{"formula": "yttrium cobalt carbide (YCoC)", "sg": "P42/mmc, No. 131", "xc": "r2SCAN+rVV10", "volume [Å³/atom]": 15}
{"formula": "AcPdP", "sg": "Immm", "xc": "r2SCAN meta-GGA", "volume [Å³/atom]": 23}
{"formula": "TiPbGeO6", "sg": "P312, No. 149", "xc": "r2SCAN+rVV10", "volume [Å³/atom]": 11}
{"formula": "Rb2LaBrF4", "sg": "P4/mmm", "xc": "r2SCAN+D3", "volume [Å³/atom]": 22}
{"formula": "Dy2CrGeO8", "sg": "I-4m2", "xc": "r2SCAN meta-GGA", "volume [Å³/atom]": 13}
{"formula": "NbS3", "sg": "P-1", "case": "no spin", "xc": "DFT (PBE)", "volume [Å³/atom]": 22}
{"formula": "BeAl2Te4", "sg": "I-42m", "xc": "HSE06+D3", "volume [Å³/atom]": 27}
{"formula": "calcium boride (CaB2)", "sg": "P6/mmm, No. 191", "xc": "DFT (PBE)", "volume [Å³/atom]": 12}
{"formula": "KCu5Te4", "sg": "I4mm", "xc": "r2SCAN+rVV10", "volume [Å³/atom]": 22}
{"formula": "zirconium thallium nitride (Zr2TlN)", "sg": "R-3m, No. 166", "xc": "r2SCAN meta-GGA", "volume [Å³/atom]": 18}
{"formula": "GdLu2Cd3 intermetallic", "sg": "Cmmm, No. 65", "xc": "r2SCAN meta-GGA", "volume [Å³/atom]": 25}
{"formula": "BaBrCl", "sg": "P4/nmm, No. 129", "xc": "r2SCAN meta-GGA", "volume [Å³/atom]": 36}
{"formula": "sodium zinc chloride (Na2ZnCl4)", "sg": "Pnma, No. 62", "xc": "r2SCAN meta-GGA", "volume [Å³/atom]": 25}
{"formula": "Na4MgHgF8", "sg": "Immm", "xc": "r2SCAN+rVV10", "volume [Å³/atom]": 14}
{"formula": "radium beryllium oxide (RaBe2O3)", "sg": "R3, No. 146", "xc": "r2SCAN+rVV10", "volume [Å³/atom]": 13}
{"formula": "barium copper antimonide (Ba2Cu7Sb)", "sg": "P312, No. 149", "xc": "r2SCAN meta-GGA", "volume [Å³/atom]": 21}
{"formula": "ThTc2 intermetallic", "sg": "P63/mmc, No. 194", "xc": "DFT (PBE)", "volume [Å³/atom]": 19}
{"formula": "bismuth thorium iodide (BiThI7)", "sg": "C2/m, No. 12", "xc": "r2SCAN+rVV10", "volume [Å³/atom]": 45}
{"formula": "radium cerium oxide (Ra2CeO4)", "sg": "Pbam, No. 55", "xc": "r2SCAN meta-GGA", "volume [Å³/atom]": 20}
{"formula": "CsTaO3", "sg": "Pbcm", "xc": "r2SCAN meta-GGA", "volume [Å³/atom]": 21}
{"formula": "Al5As4P", "sg": "Cmc21", "xc": "r2SCAN meta-GGA", "volume [Å³/atom]": 22}
{"formula": "ZnIn2Se4", "sg": "I-4", "xc": "r2SCAN meta-GGA", "volume [Å³/atom]": 27, "measured": "volume 26.60 Å³/atom (diffraction)"}
{"formula": "strontium manganese oxide (Sr8Mn8O21)", "sg": "P2/m, No. 10", "xc": "r2SCAN+U", "volume [Å³/atom]": 12}
{"formula": "Bi2TlO2Cl5", "sg": "Cc, No. 9", "xc": "HSE06+D3", "volume [Å³/atom]": 22}
{"formula": "MgCuAl2", "sg": "Cmcm", "xc": "r2SCAN meta-GGA", "volume [Å³/atom]": 16, "measured": "volume 16.55 Å³/atom (diffraction)"}
{"formula": "cesium aluminum sulfide (CsAlS2)", "sg": "C2/c, No. 15", "xc": "r2SCAN+rVV10", "volume [Å³/atom]": 30}
{"formula": "NaHf3Pd5 intermetallic", "sg": "P4/nmm, No. 129", "xc": "r2SCAN+rVV10", "volume [Å³/atom]": 18}
{"formula": "KBaPt2 intermetallic", "sg": "Pmmn, No. 59", "xc": "DFT (PBE)", "volume [Å³/atom]": 32}
{"formula": "Na3NO4", "sg": "Pmn21, No. 31", "xc": "r2SCAN meta-GGA", "volume [Å³/atom]": 12}
{"formula": "holmium telluride (HoTe3)", "sg": "Cmcm, No. 63", "xc": "r2SCAN+rVV10", "volume [Å³/atom]": 30, "measured": "volume 29.07 Å³/atom (300 K, diffraction)"}
{"formula": "iridium tin boride (Ir4SnB4)", "sg": "P42/n, No. 86", "xc": "r2SCAN meta-GGA", "volume [Å³/atom]": 13}
{"formula": "ScOBr", "sg": "P4/nmm, No. 129", "xc": "HSE06+D3", "volume [Å³/atom]": 23, "measured": "ScOBr (Pmmn): volume 20.36 Å³/atom (293 K, diffraction)"}